DFT results

ZnHgCd3Se5 (Cm) | DFT (PBEsol) (remark: without LO-TO splitting) | highest zone-center phonon 209 cm-1
NbSnTiSe6 (Cm) | PBE+D3(BJ) | density of states within about 0.2 eV of the Fermi level 0.341 states/eV per atom
LaIr3 (R-3m), +1% uniaxial strain along [1-100] | r2SCAN meta-GGA (remark: doubtful: the cells may differ in a second way, such as a distortion that only some of them made, so their differences needn't come from the stated change) | mean distance to the nearest neighbour 2.742 Å | shortest distance from Ir to its first shell of neighbours 2.610 Å | longest distance from Ir to its first shell of neighbours 2.794 Å | mean transverse strain -0.426 %
AlAg (P-6m2), under biaxial strain of -1.6% in the (0001) plane | SCAN | volume 15.9 Å³/atom [lab value: unstrained AlAg (R-3m): volume = 17.18 Å³/atom (diffraction)]
NbKO2S (P4mm), under biaxial strain of +4.5% in the (001) plane | DFT (PBE) | energy relative to the unstrained cell 40.98 meV/atom | mean in-plane stress, positive in tension 7.641 GPa
In3B4N7 (Cm), under 2 GPa | r²SCAN+rVV10 | volume 11.5 Å³/atom
Au2S3I (R-3m) | DFT (PBEsol) | volume 23.5 Å³/atom
Nb2LuLaO8 (I-4) | SevenNet-l3i5+D3(BJ) (machine-learned potential) | lowest optical phonon at the zone centre (negative if imaginary) 92.29 cm⁻¹
magnesium oxide (R-3m) | DFT (PBE) | electron effective mass 0.40 m_e
AuCu3-type YSn3 (Pm-3m) | PET-OMat-S (machine-learned potential) | formation energy -0.45 eV/atom [lab value: formation enthalpy = -209.2 kJ/mol (calorimetry)]
Sn2Si4C3Ge3 (P3m1) | rev-vdW-DF2 | lattice constant a 3.381 Å | lattice constant c 21.19 Å | density 4.778 g/cm³ | mean distance to the nearest neighbour 2.132 Å
Zn2MgO3 (P3m1), P3m1-type order, 33% pairs of dissimilar atoms | r2SCAN meta-GGA | formation energy -2.04 eV/atom
Ba2ZrTiO6 (P4/mmm), -1% biaxial strain in the (001) plane | DFT (PBE) | volume 13.9 Å³/atom
PbSiAs2 (R3m) | rVV10 | volume 29.9 Å³/atom
ZnCdMn2 (P4/mmm) | DFT (PBE) (remark: doubtful) | volume 15.4 Å³/atom
Sn2SSe (R-3m) | r²SCAN+rVV10 | lowest optical phonon at the zone centre (negative if imaginary) -53.88 cm⁻¹
Ge3SiO8 (C2/m), uniaxial strain ∥ [001]: +2%, transverse dimensions constant | r2SCAN meta-GGA | electron effective mass 0.30 m_e
aluminum nitride, -0.8% uniaxial strain parallel to [0001] | DFT (PBE) | lattice constant a 3.141 Å | lattice constant c 4.988 Å | density 3.194 g/cm³ | mean distance to the nearest neighbour 1.905 Å | shortest distance from N to its first shell of neighbours 1.905 Å | longest distance from N to its first shell of neighbours 1.912 Å [lab value: unstrained AlN (hexagonal, P63mc): density = 3.255 g/cm³ (298 K); unstrained AlN (wurtzite, P63mc): a = 3.112 Å]
4H-silicon carbide, under biaxial strain of +0.5% in the (10-10) plane | MACE-MPA-0 (machine-learned potential) | energy relative to the unstrained cell 0.848 meV/atom | mean in-plane stress, positive in tension 2.544 GPa
h-boron nitride (P6_3/mmc) | GFN1-xTB (tight binding) | bulk modulus 127 GPa [lab value: bulk modulus = 36.5 GPa (hexagonal)]
Bi2Ti2Cr2O11 (C2/m) | PBE+U | formation energy -2.40 eV/atom
elpasolite ScLiK2F6, under 6 GPa | DFT-LDA | electron effective mass 4.42 m_e
Co3Ru3TiTa (P4mm) | DFT (PBEsol) | density of states within about 0.2 eV of the Fermi level 1.172 states/eV per atom
ZnBe5 (P6/mmm) | DFT (PBE) | formation energy 0.13 eV/atom
BaFe2PAs (I4mm), +3% biaxial strain in the (110) plane, other dimensions held | DFT (PBEsol) | density of states within about 0.2 eV of the Fermi level 0.583 states/eV per atom | energy relative to the unstrained cell 20.18 meV/atom | mean in-plane stress, positive in tension 5.609 GPa
Al2PAs (Cm) | HSE06 hybrid DFT | calculated band gap 2.17 eV
VHf3CN3 (Amm2), treated as non-magnetic | DFT-LDA | calculated band gap 0.00 eV
AlYSc2O6 (Cm) | DFT (PBEsol) | calculated smallest direct gap 3.701 eV
rock-salt rubidium chloride, under 1.5 GPa | r2SCAN meta-GGA (remark: without LO-TO splitting) | highest zone-center phonon 140 cm-1 [lab value: RbCl (Fm-3m): highest zone-centre phonon = 118 cm⁻¹ (film, far-infrared transmission)]
wurtzite boron phosphide | PW91 | shear modulus (Hill average) 156.4 GPa | Young's modulus (Hill average) 352.8 GPa | elastic constant C11 389.6 GPa | elastic constant C12 57.54 GPa | elastic constant C13 23.22 GPa [lab value: BP (F-43m): shear modulus = 136 GPa, Young's modulus = 324 GPa]
PbNaLi2 (Fm-3m) | DFT (PBEsol) | density of states within about 0.2 eV of the Fermi level 0.422 states/eV per atom | mean Fermi velocity 6.462 10⁵ m/s
Na6MnO4 (P63mc) | PBE+U | magnetic moment 0.46 μB/atom